We ran PET-OMat-S (machine-learned potential) on RuWN2 [P3m1, trigonal] and found that its enthalpy of formation is 0.06 eV per atom. When Pb2GeSiO8 [C2/m] is calculated with GW (G₀W₀@PBE) (remark: doubtful: the step to a band edge, which was taken from another method's bands, may not hold here), the computed band gap E_g is 0.49 eV. When CoNiCu2 [P3m1] (-1.6% biaxial strain in the (0001) plane) is calculated with PET-OMat-S (machine-learned potential), the average volume per atom is 11.0 Å3/atom. We ran PBE on BiS2 [C2/m] (+1.6% uniaxial strain along [100]) (remark: doubtful) and found that its hole effective mass (harmonic mean over directions) is 0.395 m0. We ran r²SCAN on SnGeSb4Se8 [Cm] (-3% biaxial strain in the (010) plane) and found that its average volume per atom is 27.7 Å3/atom. When NaSe2NbO7 [Cmcm] is calculated with vdW-DF-cx, the average volume per atom is 13.8 Å3/atom. We ran PBEsol on Al2Ga2In3As7 [R3m, rhombohedral] ((0001) in-plane biaxial strain of -1%) and found that its a is 4.095 Å, its unit-cell parameter c is 71.43 Å, its ρ_calc is 5.101 g/cm3, its average nearest-neighbor distance is 2.491 Å, its shortest Ga–neighbor distance in the first coordination shell is 2.444 Å and its longest Ga–neighbour distance in the first coordination sphere is 2.492 Å. We ran PBE+D3(BJ) on bromine(III) fluoride [Cmc21, orthorhombic] and found that its unit-cell parameter c is 6.025 Å, its ρ_calc is 3.349 g/cm3, its average nearest-neighbor distance is 1.877 Å, its shortest F–neighbor distance in the first coordination shell is 1.806 Å and its longest F–neighbour distance in the first coordination sphere is 2.143 Å. Measurements on it find a = 5.315, b = 7.305, c = 6.624 Å (diffraction, on the paper's own axes). When cobalt metal [Fm-3m, cubic] is calculated with PBE (remark: doubtful), the average volume per atom is 10.3 Å3/atom. When it is measured, the volume is 11.13 Å³/atom (diffraction). We ran revTPSS on GaBP2 [R3m] and found that its computed lowest direct bandgap is 1.249 eV. When MnGeS2 [C2/m, monoclinic] ((001) in-plane biaxial strain of -1%) is calculated with HSE06, the net magnetic moment μ is 0.00 μ_B/atom. When La2CH2 [I-4m2, tetragonal] (at 8 gigapascals) is calculated with r²SCAN, the (V − V_0)/V_0 is -20.02 %. We ran PBE on hafnium titanate [P-421m, tetragonal] and found that its a is 4.763 Å, its unit-cell parameter c is 6.214 Å, its ρ_calc is 6.840 g/cm3, its average nearest-neighbor distance is 1.985 Å, its shortest Ti–neighbor distance in the first coordination shell is 1.946 Å and its longest Ti–neighbour distance in the first coordination sphere is 2.036 Å. Experimentally, HfTiO4 (Pbcn) has a density of 7.21 g/cm³. When fluorite-type tin(IV) oxide is calculated with revPBE, the average volume per atom is 11.8 Å3/atom. When SnO2 (P42/mnm) is measured, the volume is 11.91 Å³/atom (diffraction). When B2 cobalt monoaluminide is calculated with PET-OMat-S (machine-learned potential), the enthalpy of formation is -0.61 eV per atom. As measured, it has a formation enthalpy of -113 kJ/mol. When ScGe2SbSe5 [P3m1] is calculated with r²SCAN+rVV10, the computed lowest direct bandgap is 0.749 eV.